First-principles data

Formula, Space group, System, lab value, Functional, Cell volume per atom [A^3/atom]
GeSi5, P3m1, at 1 GPa, -, DFT (PBE), 20.7
CdHgSe2 (cadmium mercury selenide), P-4m2, -, -, MACE-MPA-0 (machine-learned potential), 30.7
Pd-Au-Sn compound PdAuSn8, C222, -0.8% uniaxial strain along [010], -, PET-MAD-S 1.6 (machine-learned potential), 24.8
HfZrSe4 (hafnium zirconium selenide), Cmmm, -, -, SCAN, 26.1
TiMo3Co8, P-4m2, -, -, DFT (PBEsol), 11.6
Ru2B3 (ruthenium boride), P63/mmc, -1% biaxial strain in the (10-10) plane, unstrained Ru2B3 (P63/mmc): volume = 9.36 Å³/atom (diffraction), PET-MAD-S 1.6 (machine-learned potential), 9.3
HfNb2WN2 (hafnium niobium tungsten nitride), P4mm, -, -, DFT (PBEsol), 13.0
N2OZr2, I4/mmm, at 1.5 GPa, -, DFT (PBEsol), 17.4
MoAg, Cmmm, -0.8% biaxial strain in the (100) plane, -, DFT (PBE), 16.4
Gd2Au2Cu4As5 (gadolinium gold copper arsenide), I4/mmm, -, -, PBE+U, 18.7
bcc Sn, Im-3m, -, Sn (I41/amd): volume = 27.05 Å³/atom (diffraction), GFN1-xTB (tight binding), 19.6
ClMn2N, Pm, -, -, DFT (PBEsol), 13.4